Computed values

ScSb3Se2Te4, neutral Te-on-Se antisite (3-fold site) in a sheet, 20-atom cell, from the pure elements; PET-OMat-S (machine-learned potential); E_f: 0.52 eV
gallium(II) sulfide in P-6m2, sheet, N = 4 layers; PBE+D3(BJ); mean distance to the closest neighbouring atom: 2.341 Å; thickness d from the bottommost to the topmost atom: 27.65 Å; average interlayer spacing: 7.671 Å
AgCu2Sn in Pmn2_1, (100) face, 8.9 Å thick; DFT (PBEsol); electronic DOS in a window of about ±0.2 eV centered on the Fermi energy: 0.295 states/eV per atom
Co2NiSi6 in P-3m1; DFT (PBEsol); formation energy: -0.57 eV per atom
rock-salt SrO in Fm-3m, (001) surface, 13.0 Å film; DFT (PBEsol) (remark: doubtful: it includes the strain energy of another functional's geometry); E_surf: 0.61 J/m^2
Cu2GaBSe4 in I-4, neutral gallium on the boron site, supercell of 32 atoms; DFT-LDA; average outward relaxation of the first-neighbor shell around the defect: 0.293 Å; max. displacement of host atoms: 0.297 Å
Hf3C2N, (001) film, thickness of about 14 Å, with substitution of the outermost C by P; optB88-vdW; electronic DOS in a window of about ±0.2 eV centered on the Fermi energy: 0.497 states/eV per atom
alpha-iron, (111) face, 8.1 Å thick; DFT (PBEsol); magnetization M: 2.44 μ_B/atom
InAlPSb in R3m, (11-20) face, 4.3 Å thick; HSE06@PBE; electron affinity (EA): 3.38 eV
CSi3 in R-3; RPBE (remark: doubtful); electronic DOS in a window of about ±0.4 eV centered on the Fermi energy: 0.147 states/eV per atom
niobium monocarbide in F-43m, substitutional gallium on the niobium site, 1-in-16 replacement; TPSS (remark: doubtful: it includes the strain energy of another functional's geometry); ΔE_sub: 1.74 eV
magnesium silicon nitride in R3m; DFT (PBEsol); length of lattice vector a: 3.074 Å; lattice constant c: 15.91 Å; volumetric mass density: 3.077 g cm⁻³; mean distance to the closest neighbouring atom: 1.784 Å; minimum atomic pair distance r_min: 1.641 Å; vs measured: MgSiN2 (Pna21): density = 3.12 g/cm³ (X-ray density, X-ray powder diffraction)
Sc3AlN4 in R-3m; DFT (PBEsol); length of lattice vector a: 3.096 Å; lattice constant c: 30.16 Å
CdHgSSe in R3m; Stillinger-Weber (force field); cell volume per atom: 26.4 Å3/atom
CGe4Si7 in Cm, substitutional gallium on the germanium site (next to 2 Ge and 2 Si), 12.5% Ga-doped; r2SCAN meta-GGA; length of lattice vector a: 14.12 Å; length of lattice vector b: 3.710 Å; lattice constant c: 9.077 Å; avg. dopant–NN distance (4 neighbors): 2.364 Å; ΔV/V (per-atom volumes): -0.212 %
Cd2I3Cl in R-3m, sheet, N = 2 layers; optB86b-vdW; ionization potential: 6.43 eV
InGaSeTe in R3m, sheet, N = 3 layers; HSE06@PBE (remark: doubtful); electron affinity (EA): 4.35 eV
AlBN2 in P3m1, (11-20) face, 4.3 Å thick; LAK; electron affinity (EA): 2.76 eV
indium, (0001) film, thickness of about 14 Å, with substitution of the outermost In by Ag; DFT-LDA; WF: 4.59 eV
ilmenite zinc metastannate, (0001) face, 4.8 Å thick; rigid-ion Morse (force field); E_surf: 0.80 J/m^2
MgCdZnO3 in Cmc2_1, substitutional nitrogen on the oxygen site (next to 1 Cd, 1 Mg and 2 Zn), 8.33% N-doped; DFT (PBE); length of lattice vector a: 3.418 Å; length of lattice vector b: 18.21 Å; lattice constant c: 5.262 Å; avg. dopant–NN distance (4 neighbors): 2.079 Å; ΔV/V (per-atom volumes): 0.165 %
AlInGa2Sb4 in Pm; DFT (PBEsol); length of lattice vector a: 7.244 Å; length of lattice vector b: 4.388 Å; lattice constant c: 7.605 Å; volumetric mass density: 5.277 g cm⁻³; mean distance to the closest neighbouring atom: 2.672 Å; angle between the a and c axes of the conventional cell: 90.02 °
Ge2SSe, sheet; DFT (PBEsol); theoretical largest Eg near the Fermi energy: 0.990 eV; theoretical HOMO-LUMO gap: 0.990 eV
TaTiRu2, (110) film, thickness of about 9 Å, with substitution of the outermost Ru by Co; DFT (PBE); WF: 4.18 eV
zinc-blende gallium(III) phosphide in F-43m, (110) face, 3.9 Å thick; HSE06@PBE; ionization potential: 6.03 eV; vs measured: ionisation energy = 6.01 eV ((110) face)
Cs5Sr2BiSb2 in I4mm; DFT (PBE); volumetric mass density: 4.204 g cm⁻³; mean distance to the closest neighbouring atom: 3.783 Å; length of lattice vector a: 6.025 Å; lattice constant c: 28.12 Å; mean separation ⟨d⟩ between antimony and its 4 closest neighbors: 3.749 Å; mean separation ⟨d⟩ between bismuth and its 4 closest neighbors: 3.463 Å
PbSnSSe in R3m, (11-20) surface, 4.3 Å film; DFT (PBE); mean distance to the closest neighbouring atom: 2.693 Å; film thickness measured between the outermost atomic centers: 2.101 Å; minimum atomic pair distance r_min: 2.624 Å
Zn5SeTe4 in R3m; DFT (PBEsol); electron effective mass m*: 0.10 m0
NbNiSi in F-43m, substitutional iron on the nickel site, 1-in-8 replacement; DFT (PBE) (remark: doubtful: it includes the strain energy of another functional's geometry); ΔE_sub: -0.98 eV
InGa2AlAs4 in Pm, neutral gallium on the aluminum site, 32-atom cell, μi = μi(pure element); PBE+D3(BJ) (remark: doubtful: it includes the strain energy of another functional's geometry); E_f: 0.22 eV
InGa3P4 in P3m1, (11-20) surface, 9.9 Å film; HSE06@PBE; ionization potential: 5.77 eV
WMoO4 in P-6m2, neutral oxygen self-interstitial, 24-atom cell, μi = μi(pure element); PBE+D3(BJ); E_f: 2.82 eV